Calculations on PdGeS₃ (space group C2/m, No. 12) with r2SCAN+rVV10 yield a single-crystal elastic constant C44 of 21.7 GPa, a single-crystal elastic constant C55 of 5.5 GPa, a single-crystal elastic constant C66 of 6.4 GPa, a single-crystal elastic constant C15 of -0.6 GPa, a single-crystal elastic constant C25 of -0.4 GPa and a single-crystal elastic constant C35 of 1.3 GPa.
With r²SCAN, we obtain for AlAg₆Mg₅ (space group Immm, No. 71) a width of the hyperbolic region of 0.00 eV and an average interband ε₂ between 800 and 2500 nm of 18.
With r2SCAN+rVV10, we obtain for C9H11AlO2S (space group P-1) a single-crystal elastic constant C24 of 1.4 GPa, a single-crystal elastic constant C25 of -0.3 GPa, a single-crystal elastic constant C26 of 0.1 GPa, a single-crystal elastic constant C34 of -3.2 GPa, a single-crystal elastic constant C35 of -1.3 GPa and a single-crystal elastic constant C36 of -0.1 GPa.
Calculations on LaPtAl (space group P-62m) with r²SCAN yield a B0 of 95 GPa.
With r²SCAN, we obtain for Cs3AgSi4 (space group Pmmn) a formation energy of -0.14 eV per atom.
Calculations on VO₂Te (space group C2/m, No. 12) with r2SCAN+U yield a minimum vanadium–oxygen bond distance d_min of 2.07 angstrom and a minimum oxygen–tellurium bond distance d_min of 2.20 angstrom.
With r2SCAN+U+rVV10, we obtain for K2PbCrCl6 (space group P-1) a CBM effective mass of 6.00 m0.
With r²SCAN, we obtain for GaIr₄Sc₅ (space group P4/mmm, No. 123) a Ga 4p PDOS per atom integrated over occupied states of 2.5 and a DOS-weighted average of E − EF over occupied Ga 4p states of -2.81 eV.
Calculations on ZrSc₇ (space group Pmm2, No. 25) with r²SCAN (remark: metallic, and in good metals electrons carry most of the heat) yield a Pugh ratio (K/G) of 1.60, a speed of longitudinal sound waves of 5.72 km s⁻¹, a shear sound velocity of 3.34 km s⁻¹, a mean sound speed of 3.71 km s⁻¹, a T_Debye of 379 K and a theoretical minimum κL of 0.81 W m⁻¹ K⁻¹.
With r²SCAN, we obtain for magnesium aluminate (space group P3m1, No. 156) a volume per atom of 9.4 Å3/atom. In experiments on MgAl2O4 (Fd-3m), the volume is 9.45 Å³/atom (diffraction).
Calculations on TbRbS₂ (space group R3̄m, No. 166) with r2SCAN+rVV10 shifted to the HSE06 gap yield a n∞ of 2.15, a high-frequency dielectric constant of 4.62, an index of refraction at 589 nm of 2.24, a Δn(λ → ∞) of 0.088, an optical anisotropy Δn (589 nm) of 0.111 and a constringence of 16.
Calculations on CuIn2AsTe2 (space group I-4m2) with GW (G₀W₀@HSE06) yield a QP renormalization factor Z_VBM of 0.75 and a QP renormalization factor Z_CBM of 0.78.
Calculations on Mg3Cu13 (space group P4mm) with r²SCAN yield a smallest copper–copper separation d_min of 2.50 angstrom and a minimum magnesium–copper bond distance d_min of 2.60 angstrom.
With r²SCAN, we obtain for Bi₂Pt₃Te₂ (space group C2/m, No. 12) an average Bader volume per Pt atom of 22.1 Å^3, an average Bader volume per Bi atom of 24.8 Å^3 and an average Bader volume per Te atom of 27.0 Å^3.
Calculations on Nd₄Ge₃S₁₂ (space group R3c, No. 161) with r²SCAN yield an average Bader volume per Nd atom of 19.1 Å^3, an average Bader volume per Ge atom of 12.2 Å^3 and an average Bader volume per S atom of 26.9 Å^3.
With r²SCAN, we obtain for ZnAgLa₃ (space group Cmcm, No. 63) a La 5d PDOS per atom integrated over occupied states of 2.4, a DOS-weighted average of E − EF over occupied La 5d states of -1.31 eV, a La 4f PDOS per atom integrated over occupied states of 0.1, a DOS-weighted average of E − EF over occupied La 4f states of -0.98 eV, an Ag 4d PDOS per atom integrated over occupied states of 9.7 and a DOS-weighted average of E − EF over occupied Ag 4d states of -5.05 eV.
Calculations on NaKAsSe₃ (space group Cmcm, No. 63) with HSE06 yield a calculated band-gap energy of 0.00 eV.
With r2SCAN+U+rVV10, we obtain for MnNa₂Cl₄ (space group Cmmm, No. 65) a hole effective mass along the c axis of 0.89 m0.
With r2SCAN+rVV10, we obtain for C₁₂H₉FOS₂ (space group P2₁, No. 4) a Bader partial charge averaged over C sites of 0.04 e, a Bader partial charge averaged over H sites of 0.09 e, a Bader partial charge averaged over O sites of -1.19 e, a Bader partial charge averaged over S sites of 0.29 e and a Bader partial charge averaged over F sites of -0.69 e.
Calculations on Ga₅Ag₄Ca₂ (space group Immm, No. 71) with r²SCAN yield an average Bader volume per Ca atom of 14.4 Å^3, an average Bader volume per Ag atom of 21.7 Å^3 and an average Bader volume per Ga atom of 21.0 Å^3.
Calculations on polydymite (trinickel tetrasulfide) with r²SCAN yield a shear modulus of elasticity of 51.3 GPa, an E of 132 GPa, a Poisson's ratio σ of 0.28, a calculated density of 4.84 g cm⁻³, a modulus of hydrostatic compression of 101 GPa and a universal anisotropic index of 0.00. Experiment gives it a density of 4.7 g/cm³.
With r2SCAN+U shifted to the HSE06 gap, we obtain for TaFeLaCaO₆ (space group Pc, No. 7) a n∞ of 2.11, a high-frequency dielectric constant of 4.47, an index of refraction at 589 nm of 2.18, a Δn(λ → ∞) of 0.033, an optical anisotropy Δn (589 nm) of 0.044 and a constringence of 24.
Calculations on CoTb₇I₁₂ (space group R3̄, No. 148) with r2SCAN+rVV10 yield a shear modulus of elasticity of 14.5 GPa, an E of 35.7 GPa, a Poisson's ratio σ of 0.23, a calculated density of 6.15 g cm⁻³, a modulus of hydrostatic compression of 21.7 GPa and a universal anisotropic index of 0.23.
Calculations on CuMn₂As₂O₈ (space group P1̄, No. 2) with r2SCAN+U yield an average Bader volume per Cu atom of 11.9 Å^3, an average Bader volume per Mn atom of 11.1 Å^3, an average Bader volume per As atom of 7.4 Å^3 and an average Bader volume per O atom of 14.6 Å^3.